DFT results

Q: What does BEEF-vdW give for ilmenite-type calcium stannate?
A: The computed max. energy gap near EF is 3.284 eV and the computed HOMO-LUMO gap is 3.284 eV.
Experimentally, CaSnO3 (R-3) has a band gap of 4.4 eV (powder, optical absorption).

Q: What does DFT-PBEsol give for a neutral Au vacancy in BiAuSr2O6 (C2/m, #12) (supercell size: 50 atoms) (remark: doubtful)?
A: The computed max. energy gap near EF is 1.229 eV.

Task: estimate the DFT-HSE06 result for Ga3Al3AsSb5 (Pm).
Answer: computed max. energy gap near EF 1.011 eV and computed HOMO-LUMO gap 1.011 eV

Task: estimate the DFT-r2SCAN result for CuBaSbSe3 (P-1, #2).
Answer: computed max. energy gap near EF 0.673 eV and computed HOMO-LUMO gap 0.673 eV